DFT results

[DFT-LDA] tetragonal CuSnO2 (P4mm, #99), free-standing 2D crystal, 2 layers (remark: doubtful): cleavage energy E_cl = 0.31 J/m2
[GGA-PBEsol] cubic Si4Ge3C (P-43m, #215), neutral antisite C on the Si sublattice (C_Si), 64-atom cell: electronic DOS in a window of about ±0.4 eV centered on the Fermi energy = 0.130 states/eV per atom
[GGA-PBEsol] monoclinic BaTiO3 (Pm, #6), neutral Ba vacancy defect (Vac_Ba), under -1% of biaxial strain in the (001) plane, 30-atom cell: mean radial displacement of the defect's first coordination shell (positive outward) = 0.039 angstrom, maximum change in position of a host atom = 0.081 angstrom
[SevenNet-l3i5+D3(BJ) (machine-learned potential)] tetragonal ScZrTiTaO8 (I-4, #82): average volume per atom = 10.6 Å³/atom
[GGA-PBEsol] tetragonal LaCu2Si2 (I4/mmm, #139), (100) slab, 6.2 Å film: vacuum work function = 3.77 eV
[optB86b-vdW] Ge3Si (P3m1), (11-20) surface, 12.0 Å film, hydrogen-capped: calculated minimum direct band gap = 0.937 eV
[GGA-PBEsol] monoclinic Ag2Au3In5 (Pm, #6): average volume per atom = 21.0 Å³/atom
[r²SCAN] tetragonal CaPd2Ge2 (I4/mmm, #139), (100) slab, 8.5 Å film: surface energy = 1.08 J/m2
[PET-OMat-S (machine-learned potential)] CoCu2Al (R-3m), neutral Al vacancy, 36-atom cell, from the pure elements: defect formation energy = 0.45 eV
[r2SCAN+SOC] orthorhombic YAuGe (Cmc21, #36), Hf atom occupying an Y lattice site (Hf_Y), 1 in 8 (remark: doubtful: it includes the strain energy of another functional's geometry): substitutional energy = 2.08 eV
[GFN1-xTB (tight binding)] hexagonal NbWSe4 (P-6m2, #187), Mo atom occupying a W lattice site (Mo_W), 1 in 4: electronic DOS in a window of about ±0.4 eV centered on the Fermi energy = 0.548 states/eV per atom
[GGA-PBE] hexagonal La3Sc (P63/mmc, #194), (0001) slab, 5.7 Å film: vacuum work function = 3.41 eV
[HSE] orthorhombic InS (Pnnm, #58): calculated minimum direct band gap = 2.511 eV; vs lab value: smallest direct gap 2.58 eV (orthorhombic, single crystal, 10 K, optical absorption)
[GGA-PBE] cubic ordered CdTe0.75S0.25 (P-43m, #215) (remark: doubtful: it includes the strain energy of another functional's geometry): excess enthalpy over a mechanical mixture of F-43m CdS and F-43m CdTe = 26.94 meV atom⁻¹
[WC] ScIn2GaO6 (R3): CBM effective mass = 0.27 m0
[PET-OMat-S+D3(BJ) (machine-learned potential)] monoclinic HfSeS (Cm, #8): bulk modulus B_0 = 40 GPa
[rev-vdW-DF2] orthorhombic Au2PbP2 (Cmcm, #63), neutral P vacancy defect (Vac_P), 30-atom cell: electronic DOS in a window of about ±0.4 eV centered on the Fermi energy = 0.309 states/eV per atom
[PET-MAD-S 1.6 (machine-learned potential)] monoclinic CuAu (C2/m, #12), (010) slab, 9.6 Å film: surface energy = 1.32 J/m2
[GGA-PBEsol] monoclinic ordered Mg0.5Zn0.5O (C2/m, #12), Ag atom occupying a Zn lattice site (Ag_Zn) (site 2 of 2), 1 in 9: net spin magnetic moment per cell = 1 μB, maximum local spin moment = 0.358 μB
[GGA-PBEsol] Zn2ScGa3O8 (R-3m): orientationally averaged effective hole mass (harmonic average) = 1.532 m0
[r²SCAN] monoclinic ordered Hg0.75Mg0.125Zn0.125S0.75Se0.25 (Cm, #8) (remark: doubtful): formation energy from the elements = -0.45 eV atom⁻¹
[r²SCAN] monoclinic ordered Ta0.5Nb0.5P (Cm, #8), neutral H in an interstitial position (H_i), 24-atom cell, from the pure elements: defect formation energy = 0.00 eV
[GGA-PBE] half-Heusler LuPtBi, neutral antisite Bi on the Pt sublattice (Bi_Pt), 24-atom cell (remark: doubtful): electronic DOS in a window of about ±0.4 eV centered on the Fermi energy = 0.381 states/eV per atom
[GGA-PBEsol] rhombohedral ordered In0.5Al0.5As (R3m, #160), Ge atom occupying an In lattice site (Ge_In), under -1.2% of biaxial strain in the (0001) plane ({111} on the underlying cubic axes), 1 in 7: calculated energy gap between occupied and unoccupied states = 0.000 eV